First-principles data

formula	symmetry	system	theory	remark	result	experiment
NiCo3As12	R-3, rhombohedral	-	r²SCAN	-	heat of formation -0.25 eV/atom	-
BaZn(PO4)F	Cc	-	r²SCAN	-	average volume per atom 14.0 Å^3/atom	-
Na2La2Mn2AlO10	I4mm	-	r²SCAN	-	magnetization M 0.00 μB per atom	-
CdZnGa4Se4S4	P-42m	-	r²SCAN	-	bulk elastic modulus 46 GPa	-
Cu3PSe3S	Pmn21, orthorhombic	-	the study of doping limits (r²SCAN, against HSE06's band edges)	-	EC − EF at the n-type doping limit 0.70 eV; p-type pinning level E_pin − E_VBM -0.97 eV	-
RbLiSe	P4/nmm	-	HSE06	-	calculated direct band gap 3.44 eV; calculated SOC-corrected band gap 3.24 eV	-
AlFePt2	P4/mmm, tetragonal	-	r²SCAN	the magnetic order is undecided	maximum atomic magnetic moment μ_max 3.32 μB; energetic preference for ferromagnetism over the lowest-lying alternative ordering -3 meV per magnetic atom	-
Sc2ZrRu2Ag2	I4/mmm	-	r²SCAN	-	heat of formation -0.53 eV/atom	-
MoSi	P4/nmm	-	r²SCAN	-	heat of formation -0.37 eV/atom	-
Ru2Co2Tb2CaSrSi4	P2221, orthorhombic	-	r²SCAN	4f moments left out	maximum atomic magnetic moment μ_max 0.13 μB; μ_0M_s 0.03 T; absolute spin polarisation at the Fermi level 8 %; energetic preference for ferromagnetism over the lowest-lying alternative ordering 7.2 meV per magnetic atom	-
Hf2ThO6	P-31m, trigonal	-	PBE0	-	magnetization M 0.00 μB per atom	-
ReMo11Al8N24	Pmm2, orthorhombic	-	r²SCAN	-	volumetric mass density 7.01 g/cc; decomposition energy (negative if stable) 17 meV per atom; cohesion energy 5.77 eV/atom; density of states at the Fermi level 0.11 per eV per atom	-
ScAgSrTeO6	Pc, monoclinic	-	r²SCAN	-	magnetization M 0.00 μB per atom	-
Ga2ZrSe4	R3m	(0001) surface	r²SCAN	-	work function 3.46 eV	-
Zr2SiSe	Cmcm, orthorhombic	-	r²SCAN	-	G-modulus 59 GPa; Young's modulus (Y) 150 GPa	-
CeRhO3	Pnma	-	r²SCAN+U	-	average volume per atom 12.3 Å^3/atom	-
Co2ScO5B(101)	Pbam, orthorhombic	-	r²SCAN	-	E_surf 1.12 J/m²	-
Pt2ZnO6	P42/mnm, tetragonal	-	r²SCAN	-	magnetization M 0.00 μB per atom	-
Al2HgMg4Se8	P2, monoclinic	-	the study of doping limits (r²SCAN, against HSE06's band edges)	-	p-type pinning level E_pin − E_VBM 1.13 eV; EC − EF at the n-type doping limit 0.72 eV; doping limit (lesser of n-type and p-type) 0.72 eV	-
BaB2O4	Pbcn	-	r²SCAN	-	EST (hole) 0.96 eV; energy of the self-trapped hole level above the valence band maximum 2.30 eV	-
Cs2(N3)I	I4/mmm	(101) surface	r²SCAN+rVV10	-	E_surf 0.28 J/m²	-
ErCa3LiO5	C2, monoclinic	-	r²SCAN	-	heat of formation -3.19 eV/atom	-
ordered Hf0.75Zr0.25O2	P1, triclinic	-	an optimally tuned hybrid (PBE-based, with a spin-orbit correction)	-	offset of the lowest direct gap above the band gap, calculated with the optimally tuned hybrid 0.07 eV	-
ordered GeTe0.25Se0.75	R-3m, rhombohedral	-	r²SCAN+rVV10	-	bulk elastic modulus 31 GPa	GeTe0.25Se0.75 (alloy, P63mc): bulk modulus = 20 GPa (synchrotron powder XRD in a diamond anvil cell)